DFT results

Task: estimate the GGA-PBEsol result for CuWSe4 in P2/c.
Answer: volume 19.4 Å³ per atom

Task: estimate the GGA-PBEsol result for SbIn3S4Te2 in Cm (-0.8% uniaxial strain along [001]).
Answer: volume 31.0 Å³ per atom

Task: estimate the GGA-PBEsol result for ordered Sr0.5Ca0.5SnO3 in P4/mmm.
Answer: volume 13.2 Å³ per atom

Q: What does r2SCAN meta-GGA give for ordered Mg0.25Hg0.25Zn0.5Te in Ama2?
A: The volume is 31.5 Å³ per atom.

Task: estimate the r2SCAN meta-GGA result for ZnO2 in I4_1/amd.
Answer: volume 11.7 Å³ per atom

Q: What does r2SCAN+D3(BJ)-ATM give for C16H10ZnN4S4 in C2?
A: The volume is 12.1 Å³ per atom.

Task: estimate the r2SCAN+D3(BJ) result for In3Se2S in P3m1.
Answer: volume 28.4 Å³ per atom

Q: What does r2SCAN meta-GGA give for VRu2Ga in P4/mmm?
A: The volume is 13.4 Å³ per atom.

Q: What does r2SCAN+D3(BJ) give for Sb2Se2Te in R-3m (under 2 GPa)?
A: The volume is 27.4 Å³ per atom.
In the lab, Sb2Se2Te (R3m) at ambient pressure shows a volume of 28.79 Å³/atom (diffraction).

Q: What does MACE-MPA-0 (machine-learned potential) give for CrGaF6 in R-3?
A: The volume is 13.0 Å³ per atom.

Q: What does PET-MAD-S 1.6 (machine-learned potential) give for HfZrTiN3 in P2/m?
A: The volume is 11.1 Å³ per atom.

Q: What does rev-vdW-DF2 give for Li2MoS4 in I-42m?
A: The volume is 23.7 Å³ per atom.

Q: What does rev-vdW-DF2 give for RuNiCu in Imm2 (under 7.5 GPa)?
A: The volume is 11.8 Å³ per atom.

Task: estimate the GGA-PBEsol result for AmOCl in P4/nmm (uniaxial strain ∥ [110]: +2.25%).
Answer: volume 17.5 Å³ per atom
Experimentally, unstrained AmOCl (P4/nmm) has a volume of 18.08 Å³/atom (diffraction).

Task: estimate the GGA-PBEsol result for TlTe in I4/mcm.
Answer: volume 31.4 Å³ per atom
In the lab, TlTe (P42/nmc) shows a volume of 31.97 Å³/atom (diffraction).

Task: estimate the rigid-ion Morse (force field) result for Ba2SrTi3O9 in Amm2 (under biaxial strain of -1.5% in the (010) plane) (remark: doubtful).
Answer: volume 12.3 Å³ per atom